Al2LiNaO4 in Pc, -2% biaxial strain in the (100) plane
functional: DFT-PBE
hole effective mass mh* harmonically averaged over directions: 3.169 m_0
energy difference ΔE with respect to the unstrained lattice: 4.662 meV/atom
half-trace of the in-plane stress tensor (compression negative): -3.200 GPa

CoPd in P-6m2
functional: DFT-PBEsol
cell volume per atom: 12.8 Å3/atom

BiHf2KO6 in I-42m
functional: DFT-PBEsol
electron band mass: 0.45 m_0

InN8Sc7 in C2/m, -1% biaxial strain in the (010) plane
functional: PET-MAD-S 1.6 (machine-learned potential)
energy difference ΔE with respect to the unstrained lattice: 3.212 meV/atom
half-trace of the in-plane stress tensor (compression negative): -4.598 GPa

GeSiO4 in C2
functional: PBE0
theoretical band-gap energy: 6.76 eV

pyrophanite (manganese(II) titanate) in R-3, -1.5% biaxial strain in the (0001) plane
functional: DFT-r2SCAN
strain component in the direction normal to (0001): 1.340 %

CNbSiW in P4/mmm
functional: MACE-MPA-0 (machine-learned potential)
compression modulus: 181 GPa

BaTiO3 in Amm2
functional: DFT-PBE
lattice constant a: 3.980 Å
cell length b: 5.773 Å
cell parameter along the c axis: 5.818 Å
crystallographic density Dx: 5.794 g/cc
mean nearest-neighbour (NN) spacing: 2.069 Å
expt.: a = 3.99, b = 5.669, c = 5.682 Å (diffraction, on the paper's own axes); BaTiO3 (phase II): density = 6.02 g/cm³ (calculated density, as from X-ray cell)

O6ScSr2Ta in C2/c, +1.5% biaxial strain in the (001) plane, other dimensions held
functional: MACE-MPA-0 (machine-learned potential)
minimum optical phonon frequency ω_min at the Γ point (imaginary modes negative): -60.82 1/cm

BaCrSb2 in I4/mmm
functional: PET-OMat-S (machine-learned potential)
E_f: -0.38 eV per atom

ErSc in P-6m2
functional: PET-OMat-S (machine-learned potential)
G_VRH: 27.25 GPa
polycrystalline Young's modulus (Hill): 67.44 GPa
C11: 77.83 GPa
C12: 28.07 GPa
C13: 21.15 GPa
C33: 89.14 GPa

Ge2SSe in Pmn21
functional: rev-vdW-DF2
remark: doubtful
cell parameter along the c axis: 4.358 Å

S3SeTeZn5 in Imm2, -1.5% biaxial strain in the (001) plane
functional: DFT-r2SCAN
cell volume per atom: 21.5 Å3/atom

PtS2 (platinum(IV) sulfide), free-standing 2D crystal
functional: DFT-PBEsol
average in-plane Young's modulus Y2D: 82.47 N/m

Ba2GaO6V in Pmm2
functional: DFT-PBE
theoretical lowest direct band-gap energy E_dir: 1.609 eV

Bi2GeTe4, free-standing 2D crystal, +1% uniaxial strain in its plane, at right angles to a shortest lattice vector, other dimensions held
functional: HSE06@PBE
theoretical lowest direct band-gap energy E_dir: 0.952 eV